Simulation summary

Within revPBE+D3, antifluorite Mg2Ge (Fm-3m) is found to have a longitudinal elastic wave velocity of 6.14 km s⁻¹, a shear-wave speed of 3.88 km s⁻¹ and a T_Debye of 463 K. Measurements on it find a Debye temperature of 488 K.
Within vdW-DF-cx, Nb2CAs MAX phase (#194) is found to have a longitudinal elastic wave velocity of 6.99 km s⁻¹, a shear-wave speed of 4.00 km s⁻¹ and a T_Debye of 544 K. When Nb2CAs (P63/mmc) is measured, the Debye temperature is 520 K (211 MAX phase, calorimetric).
Within GGA-PBEsol, rutile SnO2 (P42/mnm) is found to have a longitudinal elastic wave velocity of 6.72 km s⁻¹, a shear-wave speed of 3.59 km s⁻¹ and a T_Debye of 505 K. Experimentally, it has a longitudinal speed of sound of 7.02 km/s (rutile), a transverse speed of sound of 3.75 km/s (rutile, polycrystal) and a Debye temperature of 570 K.
B1 potassium bromide was studied in r²SCAN+rVV10, where its longitudinal elastic wave velocity equals 3.26 km s⁻¹, its shear-wave speed equals 1.81 km s⁻¹ and its T_Debye equals 174 K. As measured, it has a longitudinal speed of sound of 3.051 km/s (rock salt, single crystal, 300 K, Hill average of single-crystal constants, ultrasonic pulse), a transverse speed of sound of 1.696 km/s (rock salt, single crystal, 300 K, Hill average of single-crystal constants, ultrasonic pulse) and a Debye temperature of 170 K (NaCl type, from elastic constants).
Within LDA, MgNi3C (Pm-3m) is found to have a longitudinal elastic wave velocity of 6.60 km s⁻¹, a shear-wave speed of 3.07 km s⁻¹ and a T_Debye of 455 K. When it is measured, the Debye temperature is 284 K (calorimetric, T³ term of the low-temperature heat capacity).
Within GGA-PBEsol, CaBi2 (#63) is found to have a longitudinal elastic wave velocity of 2.91 km s⁻¹, a shear-wave speed of 1.58 km s⁻¹ and a T_Debye of 168 K. As measured, it has a Debye temperature of 157 K (orthorhombic ZrSi2 type, single crystal, calorimetric, low-temperature specific heat in 500 Oe).
B1 lithium hydride was studied in revPBE, where its longitudinal elastic wave velocity equals 10.5 km s⁻¹, its shear-wave speed equals 7.07 km s⁻¹ and its T_Debye equals 1126 K. Measurements on it find a longitudinal speed of sound of 10.15 km/s (polycrystal, 298 K, 7Li isotope, Voigt average of single-crystal constants, ultrasound), a transverse speed of sound of 6.75 km/s (polycrystal, 298 K, 7Li isotope, ultrasound) and a Debye temperature of 1083 K (300 K, from elastic constants, from ultrasonic elastic constants).
YCo3B2 (#191) was studied in revTPSS, where its longitudinal elastic wave velocity equals 7.41 km s⁻¹, its shear-wave speed equals 4.30 km s⁻¹ and its T_Debye equals 645 K. Experiment gives it a Debye temperature of 573 K (calorimetric, specific heat).
monoclinic copper germanium sulfide was studied in AM05, where its longitudinal elastic wave velocity equals 5.37 km s⁻¹, its shear-wave speed equals 2.84 km s⁻¹ and its T_Debye equals 357 K. Measurements on it find a longitudinal speed of sound of 5.66 km/s (298 K, ultrasonic) and a Debye temperature of 254 K (300 K).
Within r²SCAN, C1b MnNiSb is found to have a longitudinal elastic wave velocity of 4.92 km s⁻¹.
Within rVV10, hcp dysprosium is found to have a longitudinal elastic wave velocity of 3.00 km s⁻¹, a shear-wave speed of 1.72 km s⁻¹ and a T_Debye of 180 K. In experiments on it, the longitudinal speed of sound is 2.96 km/s (298 K), the transverse speed of sound is 1.7 km/s and the Debye temperature is 158 K (hcp, calorimetric).
hexagonal tungsten carbide (#187) was studied in revTPSS, where its longitudinal elastic wave velocity equals 7.14 km s⁻¹, its shear-wave speed equals 4.35 km s⁻¹ and its T_Debye equals 655 K. When it is measured, the longitudinal speed of sound is 6.89 km/s (ultrasonic), the transverse speed of sound is 4.4 km/s (ceramic, 98.5% dense, sound velocity measurement) and the Debye temperature is 453 K.
chalcopyrite zinc germanium arsenide (#122) was studied in PBE+D3, where its longitudinal elastic wave velocity equals 4.74 km s⁻¹, its shear-wave speed equals 2.72 km s⁻¹ and its T_Debye equals 316 K. Experimentally, ZnGeAs2 (I-42d) has a transverse speed of sound of 2.73 km/s and a Debye temperature of 263 K (from elastic constants).
fluorite cadmium(II) fluoride was studied in LDA, where its longitudinal elastic wave velocity equals 5.10 km s⁻¹, its shear-wave speed equals 2.31 km s⁻¹ and its T_Debye equals 330 K. Experimentally, it has a longitudinal speed of sound of 4.838 km/s (fluorite, 295 K, Hill average of single-crystal constants, ultrasonic pulse), a transverse speed of sound of 2.274 km/s (fluorite, 295 K, Hill average of single-crystal constants, ultrasonic pulse) and a Debye temperature of 317 K (CaF2 type, 298 K, diffraction, X-ray Debye-Waller factors).
Cr (Im-3m) was studied in optB88-vdW, where its longitudinal elastic wave velocity equals 7.00 km s⁻¹, its shear-wave speed equals 4.09 km s⁻¹ and its T_Debye equals 588 K. In the lab, it shows a longitudinal speed of sound of 6.5 km/s (298 K), a transverse speed of sound of 4005 m/s (293 K) and a Debye temperature of 610 K.
Within LAK, Pd (Fm-3m) is found to have a longitudinal elastic wave velocity of 4.07 km s⁻¹, a shear-wave speed of 1.89 km s⁻¹ and a T_Debye of 248 K. Experiment gives it a longitudinal speed of sound of 4540 m/s (fcc, 293 K), a transverse speed of sound of 1900 m/s (fcc) and a Debye temperature of 270 K (resistivity, high-temperature value, from about a third of theta to theta).
Within rVV10, spinel mercury chromium selenide is found to have a longitudinal elastic wave velocity of 3.89 km s⁻¹, a shear-wave speed of 1.87 km s⁻¹ and a T_Debye of 217 K. Measurements on it find a Debye temperature of 540 K (spinel, high temperature range).
fcc strontium was studied in vdW-DF2, where its longitudinal elastic wave velocity equals 2.85 km s⁻¹, its shear-wave speed equals 1.62 km s⁻¹ and its T_Debye equals 131 K. Experiment gives it a longitudinal speed of sound of 2780 m/s (293 K), a transverse speed of sound of 1520 m/s and a Debye temperature of 147 K (compiled low-temperature limit).
Within AM05, sapphire (aluminium oxide) is found to have a longitudinal elastic wave velocity of 10.6 km s⁻¹, a shear-wave speed of 6.25 km s⁻¹ and a T_Debye of 1006 K. Experiment gives it a longitudinal speed of sound of 10.84 km/s (corundum, isotropic polycrystalline average), a transverse speed of sound of 6.373 km/s (polycrystal, 298 K, ultrasonic interferometry) and a Debye temperature of 900 K (sapphire).
Within r²SCAN+D4, BaFe2Se3 (Pnma) is found to have a longitudinal elastic wave velocity of 3.43 km s⁻¹, a shear-wave speed of 1.88 km s⁻¹ and a T_Debye of 212 K. As measured, BaFe2Se3 (Pnma) has a Debye temperature of 435 K (powder, from Debye-model fit to temperature dependence of 57Fe centre shift, Mössbauer centre shift).
tetragonal thallium monoselenide (#140) was studied in PBE+D3, where its longitudinal elastic wave velocity equals 2.33 km s⁻¹, its shear-wave speed equals 1.29 km s⁻¹ and its T_Debye equals 139 K. Measurements on TlSe (I4/mcm) find a Debye temperature of 180 K (tetragonal).
karelianite (vanadium trioxide) was studied in GGA-PBE, where its longitudinal elastic wave velocity equals 8.16 km s⁻¹, its shear-wave speed equals 4.38 km s⁻¹ and its T_Debye equals 674 K. Measurements on V2O3 (R-3c) find a longitudinal speed of sound of 7.517 km/s (α-Al2O3 type (trigonal), single crystal, 273 K, Hill average, ultrasonic pulse), a transverse speed of sound of 4.058 km/s (α-Al2O3 type (trigonal), single crystal, 273 K, Hill average, ultrasonic pulse) and a Debye temperature of 621.3 K (α-Al2O3 type (trigonal), single crystal, 273 K, from elastic constants, from Hill average moduli, ultrasonic pulse).
Within revPBE, nickel orthotellurate (#146) is found to have a longitudinal elastic wave velocity of 6.25 km s⁻¹, a shear-wave speed of 3.31 km s⁻¹ and a T_Debye of 496 K.
Within RPBE, NdAlGe (I41md) is found to have a longitudinal elastic wave velocity of 4.81 km s⁻¹, a shear-wave speed of 2.86 km s⁻¹ and a T_Debye of 330 K.
Ba2Cu3O4Cl2 (I4/mmm) was studied in r²SCAN+U, where its longitudinal elastic wave velocity equals 4.46 km s⁻¹, its shear-wave speed equals 2.41 km s⁻¹ and its T_Debye equals 275 K.
LaCoGe3 (#107) was studied in AM05, where its longitudinal elastic wave velocity equals 4.98 km s⁻¹, its shear-wave speed equals 2.84 km s⁻¹ and its T_Debye equals 359 K.
Within r²SCAN+D3, CeCo3B2 (P6/mmm) is found to have a longitudinal elastic wave velocity of 6.68 km s⁻¹, a shear-wave speed of 3.89 km s⁻¹ and a T_Debye of 579 K. When CeCo3B2 (P6/mmm) is measured, the Debye temperature is 505 K (calorimetric, T^3 term of low-temperature specific heat).
rock-salt silver(I) bromide (#225) was studied in optB86b-vdW, where its longitudinal elastic wave velocity equals 3.04 km s⁻¹, its shear-wave speed equals 1.24 km s⁻¹ and its T_Debye equals 141 K. In the lab, AgBr (Fm-3m) shows a longitudinal speed of sound of 3.06 km/s (low temperature, LA phonon velocity near zone centre) and a Debye temperature of 144 K (298 K, calorimetric, fitted to room-temperature data).
Nb2AlC MAX phase (P63/mmc) was studied in vdW-DF3-opt2, where its longitudinal elastic wave velocity equals 7.24 km s⁻¹, its shear-wave speed equals 4.27 km s⁻¹ and its T_Debye equals 576 K. Experimentally, it has a longitudinal speed of sound of 7.12 km/s (by ultrasonic pulse echo, on a polycrystal), a transverse speed of sound of 4.31 km/s (by ultrasonic pulse echo, on a polycrystal) and a Debye temperature of 540 K (211 MAX phase, calorimetric).
Within revTPSS, yttrium hexaboride (#221) is found to have a longitudinal elastic wave velocity of 8.73 km s⁻¹, a shear-wave speed of 4.67 km s⁻¹ and a T_Debye of 659 K. In the lab, it shows a Debye temperature of 922 K.
chalcopyrite cadmium tin arsenide was studied in OFR2, where its longitudinal elastic wave velocity equals 4.01 km s⁻¹, its shear-wave speed equals 2.09 km s⁻¹ and its T_Debye equals 227 K. Experimentally, it has a transverse speed of sound of 2.06 km/s and a Debye temperature of 234.4 K (T to 0 K).
barium metal (#229) was studied in r²SCAN+rVV10, where its longitudinal elastic wave velocity equals 2.17 km s⁻¹, its shear-wave speed equals 1.31 km s⁻¹ and its T_Debye equals 106 K. Measurements on Ba (Im-3m) find a longitudinal speed of sound of 2.16 km/s, a transverse speed of sound of 1.28 km/s and a Debye temperature of 110 K (bcc).